Simulation summary

Compound  Space group  Theory  Result  observed
KNb(PO4)2  C2/c  r2SCAN shifted to the HSE06 gap  RI (long-wavelength limit) 1.79; high-frequency dielectric constant 3.19; refractive index at a wavelength of 589 nm 1.83; long-wavelength refractive-index anisotropy 0.044; birefringence Δn at 589 nm 0.054; ν_d 22  -
BaPdO2  Cmcm  r2SCAN shifted to the HSE06 gap  RI (long-wavelength limit) 2.06; high-frequency dielectric constant 4.24; refractive index at a wavelength of 589 nm 2.13; long-wavelength refractive-index anisotropy 0.208; birefringence Δn at 589 nm 0.237; ν_d 22  -
Ba3SrMo2O9  P-3m1  r2SCAN+U shifted to the HSE06 gap  RI (long-wavelength limit) 2.33; high-frequency dielectric constant 5.44; refractive index at a wavelength of 589 nm 2.19; long-wavelength refractive-index anisotropy 0.040; birefringence Δn at 589 nm 0.165; photon energy hν at the 1 per micron onset of direct absorption 1.42 eV  -
RbBiIn2Br6  R3  r2SCAN+rVV10 shifted to the HSE06 gap  RI (long-wavelength limit) 2.11; high-frequency dielectric constant 4.47; refractive index at a wavelength of 589 nm 2.24; long-wavelength refractive-index anisotropy 0.025; birefringence Δn at 589 nm 0.028; ν_d 12  -
Ba4SbAsBr2  P2/m  r2SCAN+rVV10 shifted to the HSE06 gap  RI (long-wavelength limit) 2.45; high-frequency dielectric constant 6.00; refractive index at a wavelength of 589 nm 2.78; long-wavelength refractive-index anisotropy 0.037; birefringence Δn at 589 nm 0.090; photon energy hν at the 1 per micron onset of direct absorption 1.59 eV  -
3R-tungsten disulfide  -  r2SCAN+rVV10 shifted to the HSE06 gap  RI (long-wavelength limit) 3.30; high-frequency dielectric constant 10.9; refractive index at a wavelength of 589 nm 3.87; long-wavelength refractive-index anisotropy 0.706; birefringence Δn at 589 nm 1.254; photon energy hν at the 1 per micron onset of direct absorption 2.32 eV  electronic permittivity = 6.8 (3R, along c, from reflectance at 0.83 um, at liquid-nitrogen temperature); WS2 (P63/mmc): size of the birefringence = 1.31 (roughly, optically negative, for light of 1,550 nm, by spectroscopic ellipsometry, on exfoliated multilayer flakes); WS2 (layered, uniaxial, P63/mmc): refractive index = 2.44 (at 1550 nm, along c, spectroscopic ellipsometry)
KSnF5  C2/c  r2SCAN shifted to the HSE06 gap  RI (long-wavelength limit) 1.36; high-frequency dielectric constant 1.84; refractive index at a wavelength of 589 nm 1.36; long-wavelength refractive-index anisotropy 0.015; birefringence Δn at 589 nm 0.015; ν_d 85  -
C14H8O3  P2_12_12  r2SCAN+rVV10 shifted to the HSE06 gap  RI (long-wavelength limit) 1.89; high-frequency dielectric constant 3.58; refractive index at a wavelength of 589 nm 1.97; long-wavelength refractive-index anisotropy 0.391; birefringence Δn at 589 nm 0.455; ν_d 15  -
Eu2SiO4(CO3)  P-1  r2SCAN shifted to the HSE06 gap  RI (long-wavelength limit) 1.91; high-frequency dielectric constant 3.63; refractive index at a wavelength of 589 nm 2.01; long-wavelength refractive-index anisotropy 0.169; birefringence Δn at 589 nm 0.239; ν_d 7.9  -
Ba3Y2WO9  Immm  r2SCAN shifted to the HSE06 gap  RI (long-wavelength limit) 2.03; high-frequency dielectric constant 4.12; refractive index at a wavelength of 589 nm 2.08; long-wavelength refractive-index anisotropy 0.000; birefringence Δn at 589 nm 0.001; ν_d 28  -
KSrGeCl5  C2/c  r2SCAN+rVV10 shifted to the HSE06 gap  RI (long-wavelength limit) 1.74; high-frequency dielectric constant 3.04; refractive index at a wavelength of 589 nm 1.78; long-wavelength refractive-index anisotropy 0.075; birefringence Δn at 589 nm 0.087; ν_d 26  -
Ca7NbSi2N9  P2_1/m  r2SCAN shifted to the HSE06 gap  RI (long-wavelength limit) 2.26; high-frequency dielectric constant 5.10; refractive index at a wavelength of 589 nm 2.36; long-wavelength refractive-index anisotropy 0.062; birefringence Δn at 589 nm 0.099; ν_d 16  -
Ca2Fe2N3  C2/m  r2SCAN shifted to the HSE06 gap  RI (long-wavelength limit) 3.19; high-frequency dielectric constant 10.2; refractive index at a wavelength of 589 nm 3.47; long-wavelength refractive-index anisotropy 0.500; birefringence Δn at 589 nm 0.896; photon energy hν at the 1 per micron onset of direct absorption 1.59 eV  -
Hg11Ga4P4Cl16  C2/m  r2SCAN+rVV10 shifted to the HSE06 gap  RI (long-wavelength limit) 2.17; high-frequency dielectric constant 4.71; refractive index at a wavelength of 589 nm 2.34; long-wavelength refractive-index anisotropy 0.367; birefringence Δn at 589 nm 0.586; ν_d 7.3  -
SrCa2P2  P-3m1  r2SCAN+rVV10 shifted to the HSE06 gap  RI (long-wavelength limit) 2.47; high-frequency dielectric constant 6.10; refractive index at a wavelength of 589 nm 2.74; long-wavelength refractive-index anisotropy 0.041; birefringence Δn at 589 nm 0.056; photon energy hν at the 1 per micron onset of direct absorption 2.74 eV  -
AgInGeS4  I-4  r2SCAN shifted to the HSE06 gap  RI (long-wavelength limit) 2.44; high-frequency dielectric constant 5.95; refractive index at a wavelength of 589 nm 2.61; long-wavelength refractive-index anisotropy 0.044; birefringence Δn at 589 nm 0.047; photon energy hν at the 1 per micron onset of direct absorption 2.73 eV  -
Ra2NbF8  Cm  r2SCAN shifted to the HSE06 gap  RI (long-wavelength limit) 1.59; high-frequency dielectric constant 2.53; refractive index at a wavelength of 589 nm 1.60; long-wavelength refractive-index anisotropy 0.014; birefringence Δn at 589 nm 0.016; photon energy hν at the 1 per micron onset of direct absorption 3.76 eV  -
TmAcNpO6  P-31c  r2SCAN shifted to the HSE06 gap  RI (long-wavelength limit) 1.97; high-frequency dielectric constant 3.87; refractive index at a wavelength of 589 nm 2.01; long-wavelength refractive-index anisotropy 0.105; birefringence Δn at 589 nm 0.114; ν_d 31  -
Sr2AcBiO6  P2_1/c  r2SCAN shifted to the HSE06 gap  RI (long-wavelength limit) 1.99; high-frequency dielectric constant 3.95; refractive index at a wavelength of 589 nm 2.05; long-wavelength refractive-index anisotropy 0.030; birefringence Δn at 589 nm 0.034; ν_d 22  -
Na2CrVSe4  P2/m  r2SCAN shifted to the HSE06 gap  RI (long-wavelength limit) 2.99; high-frequency dielectric constant 8.95; refractive index at a wavelength of 589 nm 2.72; long-wavelength refractive-index anisotropy 0.712; birefringence Δn at 589 nm 0.345; photon energy hν at the 1 per micron onset of direct absorption 1.06 eV  -
Rb3I2Br  P-3m1  r2SCAN shifted to the HSE06 gap with spin–orbit coupling  RI (long-wavelength limit) 1.67; high-frequency dielectric constant 2.80; refractive index at a wavelength of 589 nm 1.71; long-wavelength refractive-index anisotropy 0.003; birefringence Δn at 589 nm 0.003; ν_d 29  -
CoPaUS4  P-1  r2SCAN shifted to the HSE06 gap  RI (long-wavelength limit) 4.74; high-frequency dielectric constant 22.5; refractive index at a wavelength of 589 nm 2.87; long-wavelength refractive-index anisotropy 1.656; birefringence Δn at 589 nm 0.779; photon energy hν at the 1 per micron onset of direct absorption 0.40 eV  -
Fr4BeBi2  R-3m  r2SCAN+rVV10 shifted to the HSE06 gap  RI (long-wavelength limit) 2.49; high-frequency dielectric constant 6.21; refractive index at a wavelength of 589 nm 3.24; long-wavelength refractive-index anisotropy 0.252; birefringence Δn at 589 nm 0.888; photon energy hν at the 1 per micron onset of direct absorption 1.65 eV  -
CsK2SbF6  R3  r2SCAN shifted to the HSE06 gap  RI (long-wavelength limit) 1.52; high-frequency dielectric constant 2.32; refractive index at a wavelength of 589 nm 1.54; long-wavelength refractive-index anisotropy 0.030; birefringence Δn at 589 nm 0.033; ν_d 43  -